{"formula": "cubic Cu3MgO4", "sg": "P-43m", "xc": "PBE", "volume per atom [Å³/atom]": 11.9}
{"formula": "VOBr", "case": "sheet", "xc": "LDA+U", "net magnetic moment μ [μ_B/atom]": 0.67}
{"formula": "orthorhombic Pd3FeMn2", "sg": "Cmmm", "case": "+5.4% shear, axes [100] and [001]", "xc": "LDA", "remark": "doubtful", "maximum first-shell Fe–neighbour separation r_max [angstrom]": 2.696}
{"formula": "Ge2P2Te", "case": "sheet", "xc": "PBEsol", "calculated bandgap energy [eV]": 0.00}
{"formula": "w-BN", "sg": "P63mc", "case": "+2% uniaxial strain along [1-100], other dimensions held", "xc": "GW (G0W0@PBE)", "calculated bandgap energy [eV]": 6.70, "experimental value": "unstrained BN (hexagonal, P63/mmc): band gap 5.96 eV (indirect)"}
{"formula": "LaCeCu2Sn2", "sg": "P-3m1", "case": "+3% biaxial strain in the (11-20) plane", "xc": "PBEsol", "density of states N(E) averaged over approximately E_F ± 0.2 eV [states/eV per atom]": 1.438, "spin polarisation near the Fermi level [%]": 76.22, "largest on-site spin moment [μB]": 0.769}
{"formula": "rhombohedral Ta3Zr2N5", "sg": "R-3m", "xc": "HSE03", "calculated bandgap energy [eV]": 0.00}
{"formula": "MgZnCl4", "sg": "C2/m", "case": "+1.6% biaxial strain in the (100) plane", "xc": "HSE06@PBE", "calculated smallest direct gap [eV]": 5.681}
{"formula": "NaBe2BO3F2", "sg": "R32", "xc": "revPBE+D3(BJ)", "remark": "doubtful", "directional harmonic mean hole mass ⟨1/m_h*⟩⁻¹ [mₑ]": 2.531}
{"formula": "tetragonal NiPt2Ru", "sg": "P4/mmm", "case": "-2.4% axial strain in the [110] direction", "xc": "PBEsol", "volume per atom [Å³/atom]": 13.3}
{"formula": "tetragonal VTiHfN3", "sg": "I4mm", "case": "(001) biaxial strain, ε = +1.2%", "xc": "PBEsol", "volume per atom [Å³/atom]": 10.1}
{"formula": "β′-ZnAu", "xc": "r2SCAN", "volume per atom [Å³/atom]": 15.7, "experimental value": "volume 15.48 Å³/atom (diffraction)"}
{"formula": "MoReS4", "case": "sheet, -0.8% biaxial strain in its plane", "xc": "PBE", "work function φ [eV]": 4.48}
{"formula": "hexagonal chromium monoantimonide", "sg": "P6_3/mmc", "case": "P = 10 GPa", "xc": "PBEsol", "volume per atom [Å³/atom]": 17.7, "experimental value": "CrSb (P63/mmc) at ambient pressure: volume 19.88 Å³/atom (diffraction)"}
{"formula": "HfZrWN3", "sg": "P3m1", "xc": "SCAN", "density of states N(E) averaged over approximately E_F ± 0.2 eV [states/eV per atom]": 0.403}
{"formula": "monoclinic ordered Ta1.5Nb0.5O5", "sg": "Pm", "case": "(001) biaxial strain, ε = +1.6%", "xc": "LDA", "strain energy per atom [meV/atom]": 8.515, "mean in-plane stress σ_∥ (positive = tensile) [GPa]": 5.600}